orthorhombic GeS2: calculated and measured properties

Density. Calculations give 2.99 g/cm³ with r2SCAN+rVV10, 3.018 g/cm³ with PBE+D3(BJ) and 3.09 g/cm³ with HSE06+D3. In the lab it is 3.01 g/cm³ (orthorhombic, 298 K), 2.94 g/cm³ (orthorhombic, single crystal) and 2.942 g/cm³ (orthorhombic, 287 K).

Volume. Calculations give 26.06 Å³/atom with DFT-PBEsol, 26.83 Å³/atom with PET-MAD (a learned potential that was trained on r2SCAN), at its own relaxed structure and not DFT's, 25.55 Å³/atom with r2SCAN+D4, 25.55 Å³/atom with rev-vdW-DF2, 25.2 Å³/atom with PBE+D3, 24.51 Å³/atom with revPBE+D3, 23.85 Å³/atom with DFT (LDA), 26.84 Å³/atom with DFT-r2SCAN, 25.23 Å³/atom with vdW-DF3-opt2, 29.46 Å³/atom with PET-OMat (a learned potential that was trained on PBE), at its own relaxed structure and not DFT's, 26.5 Å³/atom with r2SCAN-L, 27.76 Å³/atom with r2SCANh, 25.37 Å³/atom with optB86b-vdW and 24.52 Å³/atom with HSE06+D3. In the lab it is 24.82 Å³/atom (diffraction).